GdHg<sub>15</sub>Be<sub>4</sub>AsSe<sub>19</sub> [No. 1] by r2SCAN+rVV10 -> computed VBM–CBM gap 0.45 eV
Gd3Al4Si2O4N7 [P4bm] by PBEsol ΔSCF, scaled to measurement -> estimated lowest 4f→5d absorption energy of Ce³⁺ 2.55 eV
ZnSiAs<sub>2</sub> [No. 115], (112)-oriented surface by r2SCAN meta-GGA -> ionization potential (IP) 5.16 eV
LiMgTiSbO<sub>6</sub> [No. 146] by r2SCAN meta-GGA -> E<sub>form</sub> -2.51 eV per atom
rutile TaO<sub>2</sub> by r2SCAN meta-GGA -> ρ 10.06 g/cm³, signed distance to the hull of all other phases (positive above) 84 meV/atom, cohesive energy (E<sub>coh</sub>) 7.35 eV per atom, N(E<sub>F</sub>) 0.37 per eV per atom [measured: density = 10 g/cm³ (tetragonal, 298 K)]
sodium lithium niobium telluride (NaLiNb<sub>2</sub>Te<sub>4</sub>) [No. 58] by HSE06 hybrid DFT -> computed VBM–CBM gap 0.88 eV
Ta<sub>4</sub>GeC<sub>3</sub> [No. 194], (10-11)-oriented surface by r2SCAN meta-GGA -> specific surface energy 2.15 J m⁻²
potassium lithium manganese oxide (K<sub>2</sub>Li<sub>3</sub>MnO<sub>4</sub>) [No. 142] by r2SCANh -> E<sub>form</sub> -1.87 eV per atom